{"compound": "CaNi₂O₅", "space_group": "#59", "system": "(100)-oriented surface, 7.2 Å film", "method": "vdW-DF2", "largest local spin magnetic moment μ_spin [μ_B]": 0.641}
{"compound": "Al₃AsSb₂", "space_group": "#119", "system": "V_{As}⁰, 54-atom cell", "method": "HSEsol", "largest local spin magnetic moment μ_spin [μ_B]": 0.054}
{"compound": "FeMoO₄Cl", "space_group": "#129", "system": "two-dimensional structure, 1 layer", "method": "PBEsol+SOC", "remark": "not the ground state", "largest local spin magnetic moment μ_spin [μ_B]": 3.848, "maximum absolute m_orb over all atomic sites [μ_B]": 0.008}
{"compound": "BaRuV₂O₈", "space_group": "#164", "system": "(101̄0)-oriented surface, 4.8 Å film", "method": "r2SCAN", "largest local spin magnetic moment μ_spin [μ_B]": 0.571}
{"compound": "wolframite NiWO₄", "method": "PBEsol", "remark": "not the ground state", "largest local spin magnetic moment μ_spin [μ_B]": 1.528, "expt.": "ordered moment = 2.25 μB (for Ni, by neutron diffraction, on a single crystal)"}
{"compound": "Pr₂O₂S", "space_group": "#164", "method": "HISS", "largest local spin magnetic moment μ_spin [μ_B]": 1.894}
{"compound": "KIrF6", "space_group": "R-3m", "system": "(11-20) surface, 15.2 Å film", "method": "HSE06", "largest local spin magnetic moment μ_spin [μ_B]": 1.111}
{"compound": "Na₃SmBr₆", "space_group": "#148", "method": "MS-B86bl", "largest local spin magnetic moment μ_spin [μ_B]": 5.077}
{"compound": "Fe2Pd8Ag", "space_group": "C2/m", "system": "(100) surface, 13.2 Å film", "method": "HSE12", "remark": "doubtful: the result may have an error that comes from the set-up or the analysis", "largest local spin magnetic moment μ_spin [μ_B]": 3.899}
{"compound": "Cs₂KCrBr₆", "space_group": "#225", "system": "(110)-oriented surface, 15.7 Å film", "method": "r2SCAN", "largest local spin magnetic moment μ_spin [μ_B]": 2.952}
{"compound": "GdTlS₂", "space_group": "#166", "method": "AM05+U+SOC", "largest local spin magnetic moment μ_spin [μ_B]": 6.841, "maximum absolute m_orb over all atomic sites [μ_B]": 0.008}
{"compound": "RaCuB₂O₅", "space_group": "#5", "method": "r2SCAN", "largest local spin magnetic moment μ_spin [μ_B]": 0.678}